{"formula": "InAlO3", "sg": "R32, no. 155", "xc": "PBE", "me* [m_0]": 0.27}
{"formula": "LaLuAl2O6", "sg": "P-3m1, no. 164", "case": "at 9 GPa", "xc": "PBE0@PBE", "calculated minimum direct energy gap [eV]": 6.603}
{"formula": "MgCu6Zn", "sg": "P4/mmm, no. 123", "case": "+1.6% equibiaxial strain in (110)", "xc": "r2SCAN", "density of states within about 0.2 eV of the Fermi energy [states/eV per atom]": 0.285, "E(ε) − E(0) [meV per atom]": 3.975, "average of the two in-plane principal stresses (tension taken as positive) [GPa]": 3.514}
{"formula": "rock-salt TiN", "sg": "Fm-3m", "xc": "PBE", "atomic volume [Å^3/atom]": 9.6, "experiment": "volume 9.51 Å³/atom (diffraction)"}
{"formula": "Mg6CdZnS8", "sg": "Cmmm", "xc": "MACE-MPA-0 (machine-learned potential)", "remark": "without LO-TO splitting", "ω_max(Γ) [cm^-1]": 333}
{"formula": "In2TaNbO8", "sg": "I-4m2, no. 119", "xc": "MACE-MPA-0 (machine-learned potential)", "remark": "without LO-TO splitting", "ω_max(Γ) [cm^-1]": 838}
{"formula": "KSr2AsI2", "sg": "P-6m2", "xc": "PBEsol", "remark": "without LO-TO splitting", "ω_max(Γ) [cm^-1]": 176}
{"formula": "OsTe2", "sg": "Pa-3, no. 205", "xc": "LAK", "formation enthalpy [eV atom⁻¹]": -0.08}